DFT results

formula, symmetry, case, method, result, experimental value
Hg5SeTe4, I4/mmm, -, PET-OMAD-S (machine-learned potential), bulk modulus 53 GPa, -
MgCd3S2Se2, Cm, -1% biaxial strain in the (001) plane, DFT (PBEsol), electron effective mass 0.12 m_e, -
TbCoGa, Pnma, -, DFT (PBE), volume 18 Å³/atom, -
InGaSe2, R3m, -, PBE+D3(BJ), volume 27 Å³/atom, -
HfO2, Pbcn, -, PET-OMAD-S (machine-learned potential), volume 12 Å³/atom, HfO2 (P21/c): volume = 11.53 Å³/atom (diffraction)
Lu2ScIn9, P-3m1, -, PET-OMAD-S (machine-learned potential), formation energy -0.4 eV/atom, -
MnPtAs, P-62m, spins ferromagnetic, DFT-LDA, magnetic moment 1.2 μB/atom, -
Zn3P2, Pn-3m, -, DFT (PBEsol), volume 18 Å³/atom, Zn3P2 (P42/nmc): volume = 18.59 Å³/atom (diffraction)
SnZn3Hf4O12, Im-3, +1.6% uniaxial strain along [110], DFT (PBEsol), volume 12 Å³/atom, -
NaMoSO, R3m, -, r2SCAN meta-GGA, lattice constant a 3.101 Å; lattice constant c 19.65 Å; density 5.085 g/cm³; mean distance to the nearest neighbour 2.280 Å; shortest distance from Mo to its first shell of neighbours 2.230 Å; longest distance from Mo to its first shell of neighbours 2.380 Å, -
Hf3S5Se, P3m1, -, PBE+D3(BJ), density 6.506 g/cm³; mean distance to the nearest neighbour 2.550 Å; lattice constant a 3.618 Å; lattice constant c 17.44 Å; mean distance from the Hf site to its 6 nearest neighbours 2.558 Å, -
LaYAl2O6, R32, (0001)-plane biaxial strain: +2.4%, PET-OMat-S (machine-learned potential), "energy relative to the unstrained cell 16.24 meV/atom; mean in-plane stress, positive in tension 9.701 GPa", -